Calculated properties

Within DFT (r2SCAN), GeIrTi in Pnma is found to have a theoretical band gap of 0.00 eV. Experiment gives GeIrTi (Pnma) a band gap of 0 eV (a metal, no gap).

a SbSe4Y5(105) slab in Immm was studied in DFT (r2SCAN), where its surface energy equals 0.51 J/m².

Within r2SCAN+U, Cu3MgO14V4 in P1 is found to have a free path beyond which half of the heat is carried at 300 K by the Boltzmann equation in r2SCAN+U of 4.0 nm and a share of the heat-carrying phonons' scattering that is by four-phonon collisions at 300 K by the Boltzmann equation in r2SCAN+U of 34.2 %.

AsPd2Se in P2_1/c was studied in DFT (r2SCAN), where its spread of the superconducting gap over the Fermi surface in r2SCAN equals 38 %, its coherence length without defects in r2SCAN equals 85 nm, its London penetration depth without defects in r2SCAN equals 89 nm, its product of λ and the phonons' mean square energy in r2SCAN equals 112 meV² and its logarithmic mean energy of the phonons that couple in r2SCAN equals 9.2 meV.

Within hybrid DFT (HSE06), TiMoN2 in P63/mmc is found to have an energy of formation of -0.89 eV per atom.

Ba2GaNi in R3m was studied in DFT-PBEsol, where its energy of formation equals -0.25 eV per atom.

Al3N4Sc in Cm (temperature: 300, mass of: Sc, mass: 88.9) was studied in Boltzmann equation in r2SCAN, with Sc's mass set to 88.9, where its share of the lattice thermal conductivity that is tunnelling between modes at 300 K by the Boltzmann equation in r2SCAN, with one element's mass changed equals 0.00 %, its share of the heat-carrying phonons' scattering that is by four-phonon collisions at 300 K by the Boltzmann equation in r2SCAN, with one element's mass changed equals 2.0 %, its free path beyond which half of the heat is carried at 300 K by the Boltzmann equation in r2SCAN, with one element's mass changed equals 166.4 nm, its lattice thermal conductivity along a at 300 K by the Boltzmann equation in r2SCAN, with one element's mass changed equals 59.38 W/(m K), its lattice thermal conductivity along b at 300 K by the Boltzmann equation in r2SCAN, with one element's mass changed equals 90.75 W/(m K) and its lattice thermal conductivity along c at 300 K by the Boltzmann equation in r2SCAN, with one element's mass changed equals 59.07 W/(m K).

an AgO8Se2Tl(112) slab in C2/m was studied in DFT (r2SCAN), where its surface energy equals 0.32 J/m².

Within r2SCAN0, AgF5Zn2 in Cmcm is found to have a volume of 12.8 Å³ per atom.

Ca3Ga2P4 in C2/c was studied in hybrid DFT (HSE06), where its theoretical band gap equals 1.68 eV.

AgZnInSe3 in Cm was studied in ensemble Monte Carlo (on r2SCAN's valleys corrected by HSE06), where its fall of the electrons' velocity between the field of its maximum and twice that field equals 30 %, its maximum drift velocity of electrons equals 1.90 10⁷ cm/s, its field at which electrons reach 90% of their maximum velocity equals 12 kV/cm, its electron mobility along the field by Monte Carlo equals 1700 cm²/(V s), its field at the electrons' peak velocity equals 16 kV/cm and its mean velocity of electrons over their first 50 nm at 100 kV/cm equals 4.29 10⁷ cm/s.

potassium nickel(IV) periodate in P312 was studied in r2SCAN+U, where its lattice thermal conductivity along a at 300 K by the Boltzmann equation in r2SCAN+U equals 12.72 W/(m K), its lattice thermal conductivity along b at 300 K by the Boltzmann equation in r2SCAN+U equals 12.72 W/(m K), its lattice thermal conductivity along c at 300 K by the Boltzmann equation in r2SCAN+U equals 1.58 W/(m K), its lattice thermal conductivity in its best direction at 300 K by the Boltzmann equation in r2SCAN+U equals 12.72 W/(m K), its free path beyond which half of the heat is carried at 300 K by the Boltzmann equation in r2SCAN+U equals 24.7 nm and its mean lattice thermal conductivity with one isotope of each element at 300 K by the Boltzmann equation in r2SCAN+U equals 9.12 W/(m K).

Within G0W0 with spin-orbit coupling, SSe4Zn5 in I-4 is found to have a theoretical band gap of 2.74 eV. When ZnS0.2Se0.8 (P63mc) is measured, the band gap is 2.84 eV (nanostructure, UV-vis absorption edge).

Au4CaCu2 in I4/mmm was studied in DFT (r2SCAN), where its bulk modulus equals 114 GPa.

HgSb2 in I4_122 was studied in r2SCAN+rVV10, where its width of the hyperbolic range of photon energy equals 0.00 eV, its chroma C* equals 2, its lightness L* equals 80, its redness a* equals 1, its yellowness b* equals -1 and its least plasma energy over polarisations equals 1.39 eV.

Within r2SCAN+rVV10, La3BiTe2 in Cmmm is found to have a net moment of 0.00 μB per atom.

Within DFT (r2SCAN), AgBe2AlTe4 in I-42m (temperature: 900, carriers: electrons, doping: 19) is found to have a ratio of the best axis's peak power factor with electrons at 900 K by AMSET to the worst axis's at that doping of 1.3, a peak figure of merit with electrons at 900 K for an assumed lattice of 1.06, an electrons' deformation potential of 0.5 eV and an electronic permittivity, as AMSET was given it of 7.4.

Within hybrid DFT (HSE06), rhombohedral aluminum carbide in R-3m (temperature: 300) is found to have a lattice thermal conductivity along c at 300 K by the Boltzmann equation in HSE06 of 28.85 W/(m K).

MgO10V4 in P-1 was studied in r2SCAN+U, where its theoretical least direct gap equals 1.23 eV.

Bi4O7 in P-1 was studied in Boltzmann equation in r2SCAN+rVV10, where its share of the lattice thermal conductivity that is tunnelling between modes at 300 K by the Boltzmann equation in r2SCAN equals 36.97 %, its ratio of the best direction's lattice thermal conductivity to the worst's at 300 K by the Boltzmann equation in r2SCAN equals 1.63, its lattice thermal conductivity in its worst direction at 300 K by the Boltzmann equation in r2SCAN equals 1.02 W/(m K), its mean width of the phonons, as a share of their frequency, at 300 K by the Boltzmann equation in r2SCAN equals 5.48 % and its mean lattice thermal conductivity in r2SCAN with dispersion forces at 300 K equals 1.34 W/(m K).

Within DFT (r2SCAN), AlCTi3 in P4/mbm (ISPIN = 1) is found to have a density of 4.19 g/cm³, a cohesive energy of 5.72 eV/atom and a states at Fermi level of 0.538 per eV per atom.

AlSiTe3 in P-31m was studied in optB88-vdW, where its density equals 4.89 g/cm³ and its energy above competing phases equals -17 meV/atom.

In3Ga5O12 in Ia-3d was studied in hybrid DFT (HSE06), where its volume equals 11.1 Å³ per atom.

yavapaiite-type BaHfO8P2 was studied in hybrid DFT (HSE06), where its static permittivity equals 15.1.